crystal, symmetry, theory, volume [Å3/atom], observed
AgLuKTe4, P4/nmm, r2SCAN+rVV10, 29.2, -
ScRbO2, R-3m, DFT (PBE), 15.0, ScRbO2 (P63/mmc): volume 14.63 Å³/atom (diffraction)
ZnErRbO3, P6_3/mmc, DFT (r2SCAN), 16.6, -
CrO(OH), Pca21, r2SCAN+rVV10, 7.8, CrO(OH) (Pmn21): volume 7.82 Å³/atom (diffraction)
CoSi2O5, Cccm, r2SCAN+U, 14.6, -
C6H4NBr2Cl, Pnma, r2SCAN+D4, 14.4, "volume 14.87 Å³/atom (293 K, diffraction)"
ReSrN3, C2/c, DFT (PBE), 17.5, -
Tl2GeTe2, R-3m, r2SCAN+rVV10, 31.1, -
YHSe, P6_3/mmc, DFT (PBE), 16.8, -
AlMn4Na5O10, C2/m, r2SCAN+U+rVV10, 10.5, -
PtRuV, Imm2, DFT (r2SCAN), 14.0, -
Ti5Ni11, Amm2, DFT (r2SCAN), 11.9, -
NiK2F4, I4/mmm, DFT (PBE), 15.7, volume 14.99 Å³/atom (diffraction)
Re2Mg2Si2C, I4/mmm, DFT (r2SCAN), 15.6, -
BeV2O6, P-1, r2SCAN+U, 21.2, -
monoclinic Cu2SiS3, Cc, hybrid DFT (HSE06), 17.8, -
Cs3ZnBr5, I4/mcm, DFT (PBE), 42.0, -
Rb2S, P4_2/mnm, r2SCAN+rVV10, 46.3, Rb2S (Fm-3m): volume 37.31 Å³/atom (diffraction)
Ni2Se3, Cmc2_1, DFT (r2SCAN), 17.1, -
Y2CaAs2Br2, R-3m, DFT (PBE), 30.7, -
KCs2As, F-43m, r2SCAN+rVV10, 38.2, -
BiPbO2F, P3m1, rev-vdW-DF2, 17.1, -
Hf2SiTe2, R-3m, DFT (r2SCAN), 26.0, -
GaTeI, Pnnm, DFT (PBE), 45.2, -